NpH2 (space group Fm-3m), +2.4% biaxial strain in the (001) plane, other dimensions held | PBEsol (remark: not the ground state) | average nearest-neighbor distance 2.263 angstrom | smallest first-neighbour distance of neptunium 2.263 angstrom | longest Np bond length in the first coordination shell 2.263 angstrom
Cu2 O2 Sr1 (space group I41/amd, #141) | PBEsol | average nearest-neighbor distance 1.953 angstrom | a 5.419 angstrom | average distance from the Sr site to its 6 nearest neighbors 2.618 angstrom; vs experimental value: a = 5.48, c = 9.82 Å
Al4 As1 N2 P1 (space group Cm, #8), lattice parameters set to Ga4N2PAs values | r²SCAN | average nearest-neighbor distance 2.060 angstrom | average Al-site bond length (first coordination sphere) 2.104 angstrom
Co3 Fe1 N1 (space group Pm-3m, #221), uniaxial strain ∥ [110]: +2.4%, transverse dimensions constant | PBEsol | average nearest-neighbor distance 2.004 angstrom | smallest first-neighbour distance of nitrogen 1.843 angstrom | longest N bond length in the first coordination shell 1.865 angstrom
Au3 Cu1 (space group Pmmn, #59) | r²SCAN | average nearest-neighbor distance 2.785 angstrom | a 4.675 angstrom | unit cell dimension b 5.581 angstrom | c lattice constant 4.961 angstrom | average distance from the Cu site to its 12 nearest neighbors 2.833 angstrom
LaV2O6 (space group C2/m), on the lattice of ScV2O6 | r²SCAN | average nearest-neighbor distance 1.798 angstrom | average distance from the La site to its 6 nearest neighbors 2.358 angstrom
RhCoPtAl (space group Pmmm), spins up-up-down | PBEsol | average nearest-neighbor distance 2.590 angstrom
Ag3 Al2 Co1 Cu6 (space group Cm, #8), lattice parameters set to Ru3CoCu6Al2 values | r²SCAN | average nearest-neighbor distance 2.454 angstrom | average Ag-site bond length (first coordination sphere) 2.701 angstrom